Task: estimate the vdW-DF3-opt2 result for CoCO3 [R-3c] (remark: in its own antiferromagnetic order).
Answer: magnetization M 0.00 μB/atom

Task: estimate the revPBE+D3 result for GdC2 (gadolinium carbide) [I4/mmm].
Answer: mean atomic volume 14.1 Å³/atom

Experiment gives LiH (Fm-3m) a = 4.083 Å (rock-salt, 298 K, natural lithium, x-ray diffraction).
Task: estimate the r²SCAN+D4 result for rock-salt LiH.
Answer: a 3.986 Å

Q: What does rVV10 give for L12 ZrRh3?
A: The E_f is -0.69 eV per atom.

Task: estimate the AM05 result for full-Heusler Ru2VGe.
Answer: V spin magnetic moment ms 0.81 Bohr magnetons

As measured, NbS2Cl2 (C2/m) has a band gap of 1.89 eV (single crystal, 298 K, indirect, optical absorption).
Q: What does PBEsol-1/2 give for NbS2Cl2 [C2/m] (r2SCAN+rVV10 optimized structure)?
A: The calculated band gap is 1.61 eV.

When Bi2Mo3O12 (P21/c) is measured, the band gap is 2.88 eV.
Q: What does r²SCAN0 give for alpha-Bi2Mo3O12?
A: The calculated band gap is 4.85 eV.

Experiment gives NaCl (Fm-3m) a C44 of 12.7 GPa (rock-salt, single crystal, bending and twisting rods) and a C66 of 12.8 GPa (single crystal).
Task: estimate the r²SCAN+D4 result for halite (NaCl).
Answer: c33 61.7 GPa, c44 13.8 GPa and c66 13.8 GPa

Experiment gives V (Im-3m) a C44 of 43.76 GPa (bcc, single crystal, 300 K).
Task: estimate the r²SCAN+D4 result for body-centered cubic V.
Answer: c33 284 GPa, c44 16.3 GPa and c66 16.3 GPa

As measured, PtSe2 (1T, P-3m1) has a band gap of 0.62 eV (film, bilayer, scanning tunneling spectroscopy).
Task: estimate the r²SCAN result for PtSe2 [P-3m1].
Answer: calculated band gap 0.56 eV

Experimentally, SrMoO4 (I41/a) has a refractive index of 1.91 (at 589 nm).
Task: estimate the r²SCANh result for scheelite-type SrMoO4 [I41/a] (remark: of the electrons alone, at long wavelengths).
Answer: refractive index n 1.83 and birefringence Δn 0.000566

In the lab, Cs2AgBiCl6 (Fm-3m) shows a volume of 31.43 Å³/atom (293 K, diffraction).
Q: What does r²SCAN give for elpasolite Cs2AgBiCl6?
A: The mean atomic volume is 31.6 Å³/atom.

Q: What does HSE06 give for 6H-B Ba3NiSb2O9?
A: The calculated band gap is 2.51 eV.

In the lab, BiSbO4 (C2/c) shows a static permittivity of 19.3 (powder, microwave dielectric measurement).
Task: estimate the revPBE result for kyawthuite (BiSbO4).
Answer: ε(0) 20.2

Experiment gives CsYCdSe3 (Cmcm) a volume of 30.91 Å³/atom (153 K, diffraction).
Q: What does r²SCAN+D4 give for CsYCdSe3 (cesium yttrium cadmium selenide) [Cmcm]?
A: The mean atomic volume is 31.5 Å³/atom.

In the lab, NiFe2O4 (Fd-3m) shows a bulk modulus of 198.2 GPa.
Task: estimate the HSE06+D3 result for inverse spinel NiFe2O4 [Imma] (remark: D3 may have made this false).
Answer: bulk modulus B 213 GPa